Simulation summary

Q: What does DFT-r2SCAN give for triclinic calcium yttrium osmium oxide Ca7Y5Os4O24 (#1) (species: O2)?
A: The energy to give off O2 is 3.88 eV per molecule and the mass that the first step gives off as O2 is 1.7 %.

Task: estimate the r2SCAN+rVV10 result for tetragonal lanthanum bismuth nitride La2BiN (#129).
Answer: density 7.57 g/cm³, energy above competing phases -47 meV/atom, cohesive energy 5.47 eV/atom and states at Fermi level 0.06 per eV per atom

Q: What does an estimate of Ce³⁺'s light (PBEsol ΔSCF and a learned potential's force constants, scaled to measurement) give for monoclinic Y2O2(SO4) (#15)?
A: The estimated energy of Ce³⁺'s 5d-4f emission is 3.61 eV.

Q: What does r2SCAN+rVV10 give for the (110) surface of CaYSbTe (P4/mmm)?
A: The surface energy is 0.60 J/m2.

Task: estimate the DFT-HSE06 result for NiSi5P4 (I-4).
Answer: theoretical least direct gap 1.37 eV

Task: estimate the DFT-HSE06 result for CeTi2O6 (C2/m).
Answer: theoretical least direct gap 3.84 eV
Measurements on it find a band gap of 2.7 eV.

Task: estimate the HISS result for monoclinic Na2BeSiSe4 (#15).
Answer: theoretical band gap by HISS 3.29 eV and theoretical excess of the least direct gap over the band gap by HISS 0.00 eV

Task: estimate the DFT-r2SCAN result for the (301) surface of orthorhombic Ga-Al compound Ga2Al7 (#71).
Answer: surface energy 0.80 J/m2

Q: What does DFT-r2SCAN give for Fe2PN3 (Cmc21)?
A: The shear modulus is 69 GPa and the Young's modulus is 183 GPa.

Task: estimate the DFT-r2SCAN result for cubic aluminum fluoride AlF3 (#227).
Answer: formation energy -3.87 eV/atom
In the lab, AlF3 (R-3c) shows a formation enthalpy of -1505 kJ/mol, or -3.9 eV/atom (298 K).

Task: estimate the RPBE result for the (001) surface of tetragonal Hf-Pd-Au compound HfPdAu (#129).
Answer: adsorption energy of H by RPBE -0.01 eV, adsorption energy of CO by RPBE -0.52 eV and adsorption energy of H less that of CO by RPBE 0.52 eV

Q: What does DFT-r2SCAN give for hexagonal zirconium manganese silicide ZrMnSi (#189)?
A: The density is 5.91 g/cm³, the energy above competing phases is 10 meV/atom, the cohesive energy is 5.28 eV/atom and the states at Fermi level is 0.40 per eV per atom.

Task: estimate the DFT-r2SCAN result for TiRe5N3 (P63mc).
Answer: density 16.59 g/cm³, energy above competing phases 34 meV/atom, cohesive energy 6.79 eV/atom and states at Fermi level 0.25 per eV per atom

Q: What does r2SCAN0 give for orthorhombic RbCa23BiZr3O32 (#38)?
A: The net magnetic moment is 0.00 μB/atom.

Q: What does r2SCAN+rVV10 give for hexagonal ordered GaSe0.5S0.5 (#186)?
A: The bulk modulus is 34 GPa.

Task: estimate the DFT-HSE06 result for rhombohedral Ag3In2(PO4)3 (#167).
Answer: net magnetic moment 0.00 μB/atom

Q: What does DFT-r2SCAN give for the (11-26) surface of rhombohedral indium chromium oxide In2Cr3O12 (#148) (non-spin-polarized)?
A: The surface energy is 0.55 J/m2.

Task: estimate the DFT-r2SCAN result for ZnCr4TeS7 (R3m).
Answer: shear modulus 34 GPa and Young's modulus 88 GPa

Task: estimate the DFT-r2SCAN result for trigonal Hf2(CN2)N2 (#164).
Answer: shear modulus 31 GPa and Young's modulus 89 GPa

Task: estimate the DFT-r2SCAN result for rhombohedral Sc2Th2CN3 (#166).
Answer: volume 15.0 Å³/atom

Task: estimate the DFT-r2SCAN result for cubic titanium nickel silicide TiNi12Si3 (#229).
Answer: shear modulus 103 GPa and Young's modulus 268 GPa

Q: What does r2SCAN+rVV10 give for monoclinic tantalum molybdenum sulfide Ta3MoS8 (#8)?
A: The density is 6.47 g/cm³, the energy above competing phases is 7 meV/atom, the cohesive energy is 5.79 eV/atom and the states at Fermi level is 0.23 per eV per atom.

Task: estimate the DFT-r2SCAN result for Ba2La2CuO3N2 (Immm).
Answer: density 6.58 g/cm³, cohesive energy 5.37 eV/atom and states at Fermi level 0.091 per eV per atom

Q: What does r2SCAN+rVV10 give for K2MgSiS4 (Fddd)?
A: The density is 2.07 g/cm³, the energy above competing phases is 25 meV/atom and the cohesive energy is 3.98 eV/atom.

Q: What does DFT-HSE06 give for orthorhombic B3ON2F (#62)?
A: The theoretical least direct gap is 6.35 eV.

Task: estimate the r2SCAN+D4 result for Al2SiS2 (P-3m1).
Answer: volume 21.7 Å³/atom

Q: What does DFT-r2SCAN give for monoclinic CaGe2O5 (#15)?
A: The net magnetic moment is 0.00 μB/atom.

Task: estimate the DFT-r2SCAN result for hexagonal europium fluoride Eu3F7 (#176).
Answer: formation energy -4.16 eV/atom

Task: estimate the DFT-r2SCAN result for rhombohedral indium tin telluride InSn4Te2 (#166) (non-spin-polarized).
Answer: formation energy -0.18 eV/atom

Q: What does DFT-HSE06 give for TiMo6S14Cl12 (R-3m)?
A: The theoretical band gap is 2.73 eV.

Q: What does DFT-r2SCAN give for the (110) surface of A15 Ti3Pt?
A: The work function is 3.79 eV.

Q: What does DFT-r2SCAN give for monoclinic Si9O4N6 (#4)?
A: The shear modulus is 84 GPa and the Young's modulus is 203 GPa.